First-principles data

Calculations on Zn2TiGeO6 (R3, rhombohedral) with rigid-ion Morse (force field) yield a mean atomic volume of 10.0 Å^3/atom.
Calculations on Si (elemental silicon) (Pm-3m, cubic) with PBE+D3 yield a mean atomic volume of 15.9 Å^3/atom. When Si (Fd-3m) is measured, the volume is 20.02 Å³/atom (diffraction).
With GGA-PBEsol, we obtain for InGaAlP3 (Imm2) a mean atomic volume of 21.9 Å^3/atom.
Calculations on M'-yttrium orthotantalate (uniaxially strained by +2% along [010], zero transverse strain) with GGA-PBEsol yield a calculated Eg (direct) of 4.281 eV. When unstrained YTaO4 (C2/c) is measured, the band gap is 5.0 eV (transmittance).
Calculations on ZnTiMoO6 (Cm, monoclinic) with LDA yield a hole eff. mass (directional harmonic avg.) of 2.060 m_e.
Calculations on YScIn2N4 (Imma) (Imma order with 46% unlike pairs) with GGA-PBEsol yield a mass density of 6.910 g/cm^3, an average distance from each atom to its closest neighbor of 2.304 Å, an a-axis length of 6.557 Å, a lattice parameter b of 6.611 Å and a lattice parameter c of 9.303 Å.
With GGA-PBEsol, we obtain for CoNi5O6 (P-3m1, trigonal) an a-axis length of 2.903 Å, a lattice parameter c of 14.47 Å, a mass density of 7.052 g/cm^3, an average distance from each atom to its closest neighbor of 2.061 Å, a minimum distance from Co to its nearest neighbors of 2.095 Å and a longest center-to-vertex distance in the Co coordination polyhedron of 2.095 Å.
With LDA, we obtain for AuCu3Sn4 (C2) (+1% biaxial strain in the (001) plane) an electronic DOS in a window of about ±0.4 eV centered on the Fermi energy of 0.317 states/eV per atom, a strain energy of 1.792 meV per atom and an average in-plane normal stress (+ tensile, − compressive) of 1.413 GPa.
Calculations on ordered HfS1.5Te0.5 (P3m1, trigonal) with PBE+D3(BJ) yield a heat of formation of -1.28 eV per atom.
Calculations on telluronevskite (Bi3TeSe2) (P-3m1, trigonal) with LDA (remark: doubtful: it includes the strain energy of another functional's geometry) yield a heat of formation of -0.24 eV per atom.
Calculations on ordered In0.5AlGa0.5S3 (R3, rhombohedral) (ε_biax = +3.6% in the (11-20) plane) with LDA yield an a-axis length of 6.268 Å, a lattice parameter c of 17.13 Å, a mass density of 3.808 g/cm^3, an average distance from each atom to its closest neighbor of 2.394 Å, a minimum distance from Al to its nearest neighbors of 2.351 Å and a longest center-to-vertex distance in the Al coordination polyhedron of 2.542 Å.
With GFN1-xTB (tight binding), we obtain for 4H-carborundum (2.5 GPa) (remark: without LO-TO splitting) a highest optical phonon frequency at Γ of 772 1/cm. Experimentally, SiC (3-layer polytype, F-43m) at ambient pressure has a highest zone-centre phonon of 795 cm⁻¹ (Raman).
With GFN1-xTB (tight binding), we obtain for GaAs (gallium monoarsenide) (P63/mmc, hexagonal) a polycrystalline shear modulus in the Voigt-Reuss-Hill approximation of 15.26 GPa, a Hill Young's modulus EH of 42.47 GPa and a relative energy vs. the wurtzite polymorph of 251.5 meV per atom. In experiments on GaAs (F-43m), the shear modulus is 46.6 GPa and the Young's modulus is 124 GPa.
With GGA-PBE, we obtain for Bi3AlO6 (R3, rhombohedral) (ε_biax = -3% in the (0001) plane) a mean atomic volume of 14.4 Å^3/atom.
With LDA, we obtain for WGeSi (Cm) (+2% uniaxial strain along [010]) an a-axis length of 12.10 Å, a lattice parameter b of 4.669 Å, a lattice parameter c of 4.569 Å, a mass density of 11.18 g/cm^3, an average distance from each atom to its closest neighbor of 2.586 Å and a minimum distance from W to its nearest neighbors of 2.545 Å.
With SCAN, we obtain for ordered Mg0.25Cd0.25Zn0.5O (Pm, monoclinic) a calculated Eg (direct) of 1.224 eV.